First-principles data

With PET-MAD-S 1.6 (machine-learned potential), we obtain for YScS in P4/nmm a lowest optical phonon at the zone centre (negative if imaginary) of 119.8 cm⁻¹.

Calculations on BaCF in C2/m (+1.5% shear strain between [100] and [010]) with r2SCAN yield an energy relative to the unstrained cell of 0.326 meV/atom and a shear stress of 0.323 GPa.

Calculations on beta-Y2Si2O7 in C2/m with PBEsol yield a formation energy of -3.28 eV per atom.

Calculations on TiCo5 in Cm with EAM (force field) (remark: without LO-TO splitting) yield a highest zone-center phonon of 346 cm⁻¹.

Calculations on tetragonal Tl2SeCl4Br2 in I4/mmm (-1.5% biaxial strain parallel to (001)) with HSE06 yield a volume of 29.4 Å³ per atom.

Calculations on orthorhombic GeIF3 in Cmc21 (at p = 3 GPa) with optB88-vdW yield a volume of 19.0 Å³ per atom.

Calculations on Zr3NbAl2C2 in P3m1 with r2SCAN yield a lattice constant a of 3.260 Å, a lattice constant c of 14.40 Å, a density of 5.569 g/cm³ and a mean distance to the nearest neighbour of 2.438 Å.

Calculations on orthorhombic Pt7Ni5 in Pmm2 (+1% biaxial strain parallel to (010)) with r2SCAN yield a volume of 13.8 Å³ per atom.

Calculations on tetragonal Ta2TiWCo8 in P-4m2 with N12 yield a magnetic moment of 0.20 μB per atom.

With r2SCAN, we obtain for monoclinic W2As3 in C2/m a lattice constant a of 13.34 Å, a lattice constant b of 3.326 Å, a lattice constant c of 9.611 Å, a density of 11.24 g/cm³, a mean distance to the nearest neighbour of 2.519 Å and a β of the conventional cell of 124.8 °. Experimentally, it has a = 13.322, b = 3.277, c = 9.593 Å (295 K, powder XRD, on the paper's own axes).

Calculations on CsCl-type CuTi with PBEsol yield a formation energy of -0.05 eV per atom. In the lab, CuTi (P4/nmm) shows a formation enthalpy of -19.2 kJ/mol (powder, high-temperature calorimetry).

Calculations on trigonal Hf3SSe2Te3 in P3m1 with rev-vdW-DF2 yield a formation energy of -1.14 eV per atom.

Calculations on monoclinic CoNi4Cu3 in P2/m (+2% biaxial strain parallel to (001)) with WC yield a density of states within about 0.2 eV of the Fermi level of 1.142 states/eV per atom, a spin polarisation near the Fermi level of -62.80 % and a largest spin moment on one atom of 1.740 μB.

Calculations on orthorhombic BaBF5 in Pmn21 with HSE06 yield a computed smallest direct gap of 9.887 eV.

Calculations on orthorhombic Cs2Ag2HfSe4 in C222 with SCAN yield a formation energy of -1.14 eV per atom.

With r2SCAN, we obtain for orthorhombic Hf3Ni4Ge4 in Immm a density of states within about 0.4 eV of the Fermi level of 0.373 states/eV per atom.

Calculations on Hf4GaSe8 in F-43m (on the lattice of Hf4GaS8) with LDA yield a density of states within about 0.4 eV of the Fermi level of 0.372 states/eV per atom.

Calculations on orthorhombic SrCu2O3 in Pmmn with HSE06 (remark: doubtful: it includes the strain energy of another functional's geometry) yield a formation energy of -1.29 eV per atom.

With PBEsol, we obtain for tetragonal LaCoAs in I41md a formation energy of -0.88 eV per atom.

Calculations on Pd2Si in P-62m (-0.75% uniaxial strain along [11-20]) with PBEsol yield a volume of 13.9 Å³ per atom. Experiment gives unstrained Pd2Si (P-62m) a volume of 13.94 Å³/atom (diffraction).

With rev-vdW-DF2, we obtain for LaPt in P63/mmc a formation energy of -1.07 eV per atom. Experimentally, LaPt (Cmcm) has a formation enthalpy of -1.03 eV/atom (298 K, high temperature calorimetry).

With PBEsol+SOC, we obtain for FePd2Au in P4/mmm (spins parallel) a density of states within about 0.4 eV of the Fermi level of 0.726 states/eV per atom, a largest spin moment on one atom of 2.984 μB and a largest orbital moment on one atom, in size of 0.053 μB.

With PBEsol, we obtain for FeCo3Ni4 in Immm (+1.6% biaxial strain in the (100) plane, other dimensions held) a magnetic moment of 1.26 μB per atom.

With HSE06, we obtain for MgRuIn in Amm2 (-3.6% biaxial strain in the (001) plane, other dimensions held) a density of states within about 0.2 eV of the Fermi level of 0.266 states/eV per atom, an energy relative to the unstrained cell of 44.41 meV/atom and a mean in-plane stress, positive in tension of -12.82 GPa.

With LDA, we obtain for CO2 in R-3c (at 2 GPa) a volume of 11.0 Å³ per atom. In the lab, CO2 (Pa-3) at ambient pressure shows a volume of 14.82 Å³/atom (150 K, diffraction).

With AM05, we obtain for tetragonal MoPt3 in I4/mmm a density of states within about 0.2 eV of the Fermi level of 0.781 states/eV per atom and a mean Fermi velocity of 4.207 10⁵ m/s.

Calculations on Zr2FeSi3 in P63/mmc with MACE-MPA-0 (machine-learned potential) yield a volume of 14.6 Å³ per atom.

Calculations on anatase TiO2 in I41/amd (under uniaxial strain of -1% in the [100] direction) with PBEsol yield an onset of strong absorption (10 per μm) of 3.065 eV, a refractive index at 589 nm of 2.768, an extinction coefficient at 589 nm of 0.000 and a refractive index at 193 nm of 2.233. Experimentally, unstrained TiO2 (anatase, I41/amd) has a refractive index of 2.55 (powder).

Calculations on InGa2AlSb4 in Ama2 with HSE06 (remark: doubtful: it includes the strain energy of another functional's geometry) yield an energy relative to the I-4 order of 8.533 meV/atom.

With PBEsol, we obtain for tetragonal Sc2Ir3PdSi4 in P-4m2 a density of states within about 0.2 eV of the Fermi level of 0.409 states/eV per atom, a shear modulus (Hill average) of 52.99 GPa, a Young's modulus (Hill average) of 145.3 GPa, an elastic constant C11 of 234.7 GPa, an elastic constant C12 of 143.1 GPa and an elastic constant C13 of 166.2 GPa.

Calculations on tetragonal WB in I41/amd (in the unit cell of MnB) with optPBE-vdW yield a density of states within about 0.2 eV of the Fermi level of 0.233 states/eV per atom.

Calculations on AgCuS in Cmcm with HSE06 yield a computed smallest direct gap of 0.837 eV. Measurements on AgCuS (room-temperature orthorhombic (beta), Cmc21) find a band gap of 0.9 eV (optical diffuse reflectance).